Simulation summary

Within DFT (r2SCAN), ReNb8 [I4/mmm] (at p = 8 GPa) is found to have a relative volume change of -3.823 %. Within WC, Co3Fe5B8 [Cm] is found to have a magnetization M of 0.4 μB per atom. Within PBE0, TiAg2Rb2Se4 [C222] is found to have a calculated E_gap of 2.9 eV. Within MACE-MPA-0 (machine-learned potential), Bi3Cd4Rb [P4/mmm] is found to have an enthalpy of formation of -0.1 eV/atom. Within DFT (PBEsol), Al3GaP2Sb2 [Cm] (biaxial ε∥ = +2%, (001) plane) is found to have a volume per atom of 25 Å^3/atom. RhYbLiSb [F-43m] was studied in DFT (r2SCAN), where its magnetization M equals 0.1 μB per atom. LaYBi2 [P4/mmm] was studied in DFT-LDA (remark: without LO-TO splitting), where its highest-frequency Γ mode without LO–TO splitting equals 143 cm⁻¹. Within DFT (r2SCAN), NiCo2Fe [I-4m2] is found to have a second-order elastic constant C12 of 169.2 GPa, a second-order elastic constant C13 of 191.8 GPa, a second-order elastic constant C33 of 255.8 GPa, a second-order elastic constant C44 of 142.3 GPa, a maximum local spin moment of 2.949 μ_B and an atomic orbital magnetic moment (most magnetic element) of 0.053 μ_B. Within r2SCAN+D3(BJ), CS2 [R-3m] is found to have a volume per atom of 26 Å^3/atom. Within DFT (r2SCAN), PdPt3Ge4 [Pm] (using the Pt3NiGe4 cell parameters) is found to have a mean density of states in a window of roughly ±0.2 eV centred on EF of 0.239 states/eV per atom, a GH of 71.16 GPa, a modulus of elasticity (Hill average) of 189.9 GPa, a Poisson's ratio (Hill) of 0.334, a polycrystalline longitudinal sound velocity of 4.689 km/s and a shear sound speed (polycrystalline) of 2.340 km/s. V3TiS2Se4Te2 [P3m1] was studied in r2SCAN+rVV10, where its magnetization M equals 0.3 μB per atom. Within rVV10, Cu3Pd5 [P4/mmm] is found to have a mean density of states in a window of roughly ±0.2 eV centred on EF of 1.093 states/eV per atom. K2TeO2F4 [I4/m] (using the Rb2TeO2F4 cell parameters) was studied in DFT (r2SCAN), where its electron effective mass m* equals 0.93 mₑ. Sn3V2S6Se4 [P3m1] (under uniaxial strain of +3% in the [11-20] direction) was studied in r2SCAN+D3(BJ), where its unit-cell parameter a equals 3.594 Å, its lattice constant c equals 29.50 Å, its theoretical density equals 4.768 g/cc, its mean nearest-neighbor separation equals 2.483 Å, its d_min(Se–first shell) equals 2.542 Å and its longest Se–neighbour distance in the first coordination sphere equals 2.668 Å. C7H11NO4 [P2_1] (at p = 2 GPa) was studied in DFT-LDA (remark: doubtful), where its electron effective mass m* equals 3.55 mₑ. Within DFT (PBEsol), Sc5AsS4 [Immm] is found to have a volume per atom of 18 Å^3/atom. Within SevenNet-l3i5 (machine-learned potential), Ti7Ir [I4/mmm] (remark: doubtful: it relaxed to a cell whose proportions differ from the given one's by over 8%) is found to have a bulk modulus B of 88 GPa. Within hybrid DFT (HSE06), MgF2 [Cmce] is found to have a calculated E_gap of 9.2 eV. In the lab, MgF2 (P42/mnm) shows a band gap of 12.4 eV (reflectance). Within MS2, In2CN2O2 [P6_3/mmc] is found to have a volume per atom of 13 Å^3/atom. Within DFT (r2SCAN), In4Ga2AsSb5 [Pmm2] is found to have a volume per atom of 32 Å^3/atom. CoTaSi [F-43m] was studied in DFT (PBEsol), where its volume per atom equals 14 Å^3/atom. Within DFT (r2SCAN), AgBaN [C2/c] (remark: doubtful) is found to have an enthalpy of formation of -0.3 eV/atom. Within rVV10, CH3F [P2_1/c] (at p = 2 GPa) (remark: doubtful: the cells may differ in a second way, such as a distortion that only some of them made, so their differences needn't come from the stated change) is found to have a volume per atom of 8 Å^3/atom. SnCr6Si [P-3] was studied in PET-OMat-S (machine-learned potential), where its volume per atom equals 13 Å^3/atom.